[HSEsol] Al8RhIr2, (001) film, ~11 Å thick, indexed on the ordered crystal's axes, outermost Al replaced by Ga: calculated band-gap energy = 0.00 eV
[HSE06] Cd2Mg2S3Te(11-20) surface (P3m1), slab thickness = 6.3 Å: γ_surf = 0.36 J/m^2
[BEEF-vdW] Ir2SrBaO6 (P3m1): calculated band-gap energy = 0.00 eV
[LDA] SnInCdSr4Si (Cm): calculated band-gap energy = 0.00 eV
[SG4] ZnNiBe6(11-20) surface (R-3m), slab thickness = 9.2 Å (remark: doubtful: it includes the strain energy of another functional's geometry): γ_surf = 1.97 J/m^2
[PET-OMAD-S (machine-learned potential)] Ag3Cu3La2Sr (P-62m) (remark: doubtful: it relaxed to a cell whose proportions differ from the given one's by over 8%): average volume per atom = 22.0 Å3/atom
[PET-OMat-S (machine-learned potential)] In4Co3FeTi8 (P1): GH = 38.77 GPa, VRH Young's modulus = 102.8 GPa, highest zone-center phonon frequency of the computed cell = 286.7 cm^-1, energy relative to the composition-weighted average of Ti2CoIn and Ti2FeIn in their C2/m forms = 2.552 meV atom⁻¹, Voigt-Reuss-Hill Poisson ratio ν_VRH = 0.326, polycrystalline P-wave velocity = 4.769 km s⁻¹
[r2SCAN] ordered ZnAs1.75P0.25 (P1): strong-absorption onset (α = 10 μm⁻¹) = 1.951 eV, reflectance at 589 nm = 37.71 %, RI at 589 nm = 4.063, extinction coefficient k at 589 nm = 0.675, RI at 193 nm = 1.616, extinction coefficient k at 193 nm = 2.498
[r2SCAN] Ga3RhSc4(110) surface (P4/mmm), slab thickness = 11.6 Å (remark: doubtful): DOS near EF (about ±0.2 eV) = 0.619 states/eV per atom
[N12-SX] WLiNa3O5(001) surface (P-1), slab thickness = 14.1 Å: conduction band minimum below the vacuum level = 1.02 eV
[r2SCAN] InPd2Pu2(100) surface (P4/mbm), slab thickness = 7.4 Å (remark: not the ground state; doubtful: it includes the strain energy of another functional's geometry): γ_surf = 1.18 J/m^2
[r2SCAN] Ga2In4As5Sb (P2): a = 6.032 Å, b lattice parameter = 6.032 Å, lattice constant c = 9.567 Å
[evGW@r²SCAN] Ge2Si5 (I-4m2): calculated largest energy gap near the Fermi level = 0.941 eV, calculated energy gap between occupied and unoccupied states = 0.941 eV
[AM05] Hg2GeTe4 (Fmm2): hole effective mass (harmonic mean over directions) = 0.178 m₀ [experiment: Hg2GeTe4 (I-4): hole mass = 0.21 m_e (polycrystal, 323 K, density-of-states mass from Seebeck and Hall data)]
[PBEsol] NiCuAl (I4mm): DOS near EF (about ±0.2 eV) = 0.439 states/eV per atom, mean Fermi velocity ⟨vF⟩ = 6.686 10⁵ m/s, stiffness matrix element C11 = 170.9 GPa, stiffness matrix element C12 = 172.1 GPa, stiffness matrix element C13 = 146.7 GPa, stiffness matrix element C33 = 206.2 GPa
[r2SCAN] AgCuLi10O8 (C2/m): strong-absorption onset (α = 10 μm⁻¹) = 2.105 eV, reflectance at 589 nm = 23.21 %, RI at 589 nm = 2.770, extinction coefficient k at 589 nm = 0.467, RI at 193 nm = 1.501, extinction coefficient k at 193 nm = 0.794